DFT results

rhombohedral CGeSSn in R3m by PBE+D3(BJ) -> E_f 0.6 eV per atom
Re3B in Cmcm, -2.25% biaxial strain in the (001) plane by DFT (r2SCAN) -> average DOS within approximately ±0.2 eV of the Fermi level 0.526 states/eV per atom, average of the two in-plane principal stresses (tension taken as positive) -13.88 GPa
Zr2SSe3 in P3m1, on the lattice of Mo2SSe3 by PBE+D3(BJ) -> average DOS within approximately ±0.2 eV of the Fermi level 0.650 states/eV per atom
simple cubic Se by PET-OMat-S (machine-learned potential) -> G_Hill 4.13 GPa, Young's modulus E in the Hill approximation 12.08 GPa, elastic tensor component C11 62.55 GPa, elastic tensor component C12 53.10 GPa, elastic tensor component C44 3.77 GPa, Poisson's ratio from the Hill-averaged bulk and shear moduli 0.464 [experiment: Se (amorphous): Young's modulus = 9.86 GPa (ultrasonic sound velocity), Poisson's ratio = 0.315 (ultrasonic sound velocity); Se (hexagonal, P3121): shear modulus = 9.2 GPa (300 K, Voigt-Reuss-Hill average of measured single-crystal constants)]
orthorhombic NiRu3 in Pmmm by PW91 -> average DOS within approximately ±0.2 eV of the Fermi level 1.212 states/eV per atom, average Fermi velocity 3.794 10⁵ m/s
orthorhombic Ge2Si in Imm2, under 8 GPa by DFT-PBE (remark: doubtful) -> effective mass of electrons 0.26 m_e
orthorhombic ordered In0.5Al0.5N in Pmn2_1 by PBE+D3(BJ) -> effective mass of electrons 0.18 m_e
monoclinic Al2As2GaInSb2 in C2 by HSE06@PBE -> computed E_gap 0.7 eV
monoclinic ordered In0.25Al0.75P in Pm by PBE+D4 -> computed E_gap 1.6 eV
orthorhombic O8Ti3V in Cmmm by DFT-PBEsol -> maximum spin magnetic moment on a single atom 0.824 μ_B
Co4GeSi3 in R3 by DFT-PBE -> average volume per atom 11 Å³/atom
Zn2V2Ta2O9 in P-3c1 by DFT (r2SCAN) -> maximum spin magnetic moment on a single atom 2.510 μ_B
orthorhombic FeHfNaO4 in Pmc2_1 by DFT (r2SCAN) -> maximum spin magnetic moment on a single atom 4.150 μ_B
rhombohedral Au2Cl3 in R-3c by PBE+D3 -> computed E_gap 0.0 eV
La2PtGeO6 in R-3 by DFT-PBEsol -> average volume per atom 13 Å³/atom
zinc-blende AlN by DFT-PBE -> average volume per atom 11 Å³/atom [experiment: AlN (P63mc): volume = 10.43 Å³/atom (diffraction)]